First-principles data

compound & symmetry & method & remark & atomic volume [Å³ per atom] & experiment \\
\hline
LiI & Fm-3m & optB86b-vdW & - & 26.4 & volume = 27.00 Å³/atom (diffraction) \\
HgIn$_{2}$S$_{4}$ (mercury indium sulfide) & #227 & PBE+D3 & - & 23.3 & volume = 22.57 Å³/atom (diffraction) \\
PrH2 & Fm-3m & r²SCANh & - & 14.3 & volume = 13.80 Å³/atom (diffraction) \\
Tl$_{2}$Te$_{3}$ (dithallium tritelluride) & #9 & PBE+D3 & D3 may have made this false & 35.8 & volume = 32.91 Å³/atom (diffraction) \\
TiB & Pnma & vdW-DF3-opt2 & - & 10.5 & volume = 10.67 Å³/atom (diffraction) \\
Cs$_{2}$Ge$_{3}$Se$_{8}$Zn & #19 & rVV10 & - & 30.6 & volume = 30.14 Å³/atom (293 K, diffraction) \\
Ba$_{4}$O$_{10}$Ru$_{3}$ & #64 & HSE06+D3 & - & 14.2 & - \\
MnSn$_{2}$ (manganese distannide) & #140 & PET-OMat (a learned potential that was trained on PBE), at its own relaxed structure and not DFT's & - & 19.4 & volume = 19.94 Å³/atom (157 K, diffraction) \\
diopside (calcium magnesium metasilicate) & - & LAK & - & 11.0 & volume = 10.97 Å³/atom (diffraction) \\
CoP$_{2}$ (cobalt diphosphide) & #14 & r²SCAN-L & - & 13.2 & - \\
PbFeO(BO3) & Pnma & r²SCAN+D4 & - & 12.4 & volume = 12.39 Å³/atom (293 K, diffraction) \\
A15 IrNb$_{3}$ & - & SCAN & - & 16.9 & volume = 16.89 Å³/atom (diffraction) \\
NaH$_{3}$Se$_{2}$O$_{6}$ (sodium trihydrogen selenite) & #14 & HSE06 & - & 12.7 & - \\
TeCl$_{4}$ (tellurium tetrachloride) & #15 & PET-MAD (a learned potential that was trained on r²SCAN), at its own relaxed structure and not DFT's & - & 31.5 & volume = 29.59 Å³/atom (173 K, diffraction) \\
MgS (magnesium sulfide) & #216 & PBE & - & 23.1 & MgS (Fm-3m): volume = 17.61 Å³/atom (diffraction) \\
NaSb & P21/c & OFR2 & - & 28.5 & volume = 29.80 Å³/atom (diffraction) \\
orthorhombic perovskite NaO$_{3}$Os & - & r²SCAN & - & 10.8 & - \\
C15 Co$_{2}$Nb & #227 & RPBE & - & 13.0 & volume = 12.95 Å³/atom (diffraction) \\
InPS4 & I-4 & LDA & - & 22.6 & volume = 23.87 Å³/atom (diffraction) \\
Tl2TeBr6 & P4/mnc & r²SCANh & - & 33.9 & volume = 33.10 Å³/atom (diffraction) \\
defect chalcopyrite HgIn$_{2}$Te$_{4}$ & #82 & LDA & - & 33.1 & volume = 33.81 Å³/atom (diffraction) \\
phenakite-type FLiBe & - & HSEsol & - & 10.6 & volume = 10.82 Å³/atom (diffraction) \\
SbSeI (antimony selenoiodide) & #62 & r²SCAN0 & - & 33.6 & volume = 31.15 Å³/atom (diffraction) \\
C$_{2}$CaK$_{2}$O$_{6}$ & #166 & r²SCAN & - & 13.7 & volume = 13.76 Å³/atom (diffraction) \\